Simulation summary

Calculations on cubic perovskite potassium manganese trifluoride (space group #221) with MS2 yield a formation enthalpy of -2.63 eV atom⁻¹.
Experiment gives MoO3 (Pnma) a formation enthalpy of -745.3 kJ/mol, or -1.931 eV/atom (298 K, Kubaschewski thermochemical tables). Calculations on alpha-MoO3 (space group Pnma) with optB86b-vdW yield a formation enthalpy of -2.03 eV atom⁻¹.
Calculations on chalcopyrite CuAlS2 (space group I-42d) with vdW-DF-cx yield a formation enthalpy of -0.85 eV atom⁻¹.
As measured, GaN (P63mc) has a = 3.19, c = 5.189 Å. With MS2, we obtain for gallium(III) nitride a cell length a of 3.191 Å and a unit cell dimension c of 5.195 Å.